DFT results

With DFT (PBE), we obtain for Li2IrWO6 (space group R-3) a volume per atom of 10.4 Å^3/atom.
Calculations on Cu2GaAlO4 (space group P-3m1) with DFT (PBE) yield a G_VRH of 67.82 GPa, a Young's modulus E in the Hill approximation of 178.1 GPa, a C11 of 250.2 GPa, a C12 of 77.02 GPa and a C13 of 88.37 GPa.
In the lab, Se (P21/c) shows a volume of 30.28 Å³/atom (diffraction). Calculations on Se (selenium) (space group C2/m) with PBE+D3(BJ) yield a volume per atom of 22.1 Å^3/atom.
Calculations on Au10CdSn (space group C2) with DFT (PBEsol) yield a volume per atom of 17.8 Å^3/atom.